At the DFT (PBEsol) level, Ni4PtPdFe2B4 (Amm2) shows a volume of 9.4 Å³/atom. At the mBEEF level, YNiAs (P63/mmc) shows a volume of 18.0 Å³/atom. At the r2SCAN meta-GGA level, Ca2Sr2As2S (I4/mmm) shows a volume of 30.2 Å³/atom. At the PET-OMat-S (machine-learned potential) level, ZnCaBaS3 (Cmcm) shows a volume of 25.2 Å³/atom. At the DFT (PBEsol) level, VTi3C2Sb2 (P3m1) shows a volume of 14.2 Å³/atom. At the rev-vdW-DF2 level, RuTa3 (P4/mmm) shows a volume of 16.8 Å³/atom. According to r2SCAN+rVV10+SOC, GaRh7 (Fm-3m) (+0.8% uniaxial strain along [001]) has a volume of 13.6 Å³/atom. At the DFT (PBEsol) level, Nb4PdIn (P2/m) shows a volume of 17.4 Å³/atom. According to DFT-LDA, SnLi2O3 (C2/c) has a volume of 11.6 Å³/atom. According to r2SCAN-L, MgTe (F-43m) has a volume of 33.2 Å³/atom. Experimentally, MgTe (P63mc) has a volume of 33.00 Å³/atom (diffraction). At the r2SCAN meta-GGA level, NiTi (P21/m) (-2% uniaxial strain along [100]) shows a volume of 13.4 Å³/atom. Measurements on unstrained NiTi (P21/m) find a volume of 13.68 Å³/atom (diffraction). According to r2SCAN meta-GGA, BaSe2 (I4/mcm) has a volume of 31.7 Å³/atom. Experimentally, BaSe2 (C2/c) has a volume of 33.10 Å³/atom (diffraction).